According to derived from AMSET without the carriers' screening of phonons (r2SCAN's bands fitted to HSE06's, with spin-orbit coupling), and from the phonons' Boltzmann equation (r2SCAN), RuSe2 [Pa-3] has a peak p-type ZT at 600 K with the lattice thermal conductivity scaled from 300 K of 0.382.
When MgSiP2 (I-42d) is measured, the band gap is 2.03 eV (chalcopyrite). At the an optimally tuned hybrid level, chalcopyrite MgSiP2 [I-42d] shows a calculated E_gap of 2.19 eV.
According to r2SCAN+rVV10, Cu2GeTeS2 [Cc] has a calculated minimum direct band gap of 0.09 eV.
According to r²SCAN, laihunite (Fe3Si2O8) has an E_f of -2.19 eV atom⁻¹.
According to Meep, on r2SCAN+rVV10, CuTi4Se8 [F-43m] has a WGP ER (λ = 365 nm) of 21.1 dB and a wire-grid polarizer transmittance at 365 nm of 69 %.
According to r2SCAN+U, Fe5(PO4)4 [P-1] has a calculated E_gap of 1.05 eV.
At the r²SCAN level, Fe5Ag4 intermetallic [I4/mmm] shows a mass per unit volume of 8.93 g/cc, a decomposition energy ΔE_d (compound minus competing phases) of 335 meV atom⁻¹, a cohesive energy of 3.53 eV atom⁻¹ and a DOS(E_F) of 0.60 per eV per atom.
According to r²SCAN, zinc beryllium selenide (ZnBeSe2) [P-4m2] has a calculated E_gap of 3.00 eV.
At the HSE06 level, LaTiSbO6 [P312] shows a calculated E_gap of 4.76 eV.
According to r²SCAN, scandium oxide (ScO2) [C2/m] has a mass per unit volume of 4.04 g/cc, a decomposition energy ΔE_d (compound minus competing phases) of 77 meV atom⁻¹ and a cohesive energy of 6.38 eV atom⁻¹.
According to r²SCAN, a (170)-oriented surface of thorium gold aluminum silicide (Th2Au3Al4Si2) [Cmmm] has an E_vac − E_F of 4.00 eV.
In the lab, Zn2SiO4 (R-3) shows a band gap of 5.4 eV (willemite). At the HSE06 level, willemite (Zn2SiO4) shows a calculated E_gap of 4.78 eV.
As measured, TaN (P-62m) has a superconducting temperature of 1.8 K (ε, hexagonal). According to Eliashberg theory (on r2SCAN's linear response, with PBEsol's spin-orbit correction), tantalum nitride (TaN) [P-62m] has a Sommerfeld coefficient γ (r2SCAN, SOC-corrected where applicable) of 0.44 mJ/(mol K²), an anisotropic Eliashberg T_c (r2SCAN, with any spin-orbit correction) of 0.0 K, an electron-phonon coupling parameter λ_el-ph of 0.12, a superconducting critical temperature T_c from the isotropic Eliashberg equations of 0.0 K, a λ_ep⟨(ħω)²⟩ in r²SCAN, including any correction for spin–orbit coupling of 233 meV² and a r2SCAN logarithmically averaged phonon energy ħω_log, with the spin-orbit coupling correction if any of 29.8 meV.
According to r2SCAN+rVV10, chalcopyrite BeGeAs2 has an E_f of -0.24 eV atom⁻¹.
In experiments on Li2SnTeO6 (Pnn2), the band gap is 4.0 eV. According to HSE06, Li2SnTeO6 [Pnn2] has a calculated minimum direct band gap of 4.32 eV, a calculated energy gap including spin-orbit interaction of 4.32 eV, a mass per unit volume of 5.43 g/cc and a decomposition energy ΔE_d (compound minus competing phases) of -8 meV atom⁻¹.
According to r²SCAN, scandium indium selenide (ScIn2Se4) [R-3m] has a r2SCAN electron-phonon resistivity at 300 K in the lowest-resistivity direction, including any SOC correction of 289.63 uOhm cm.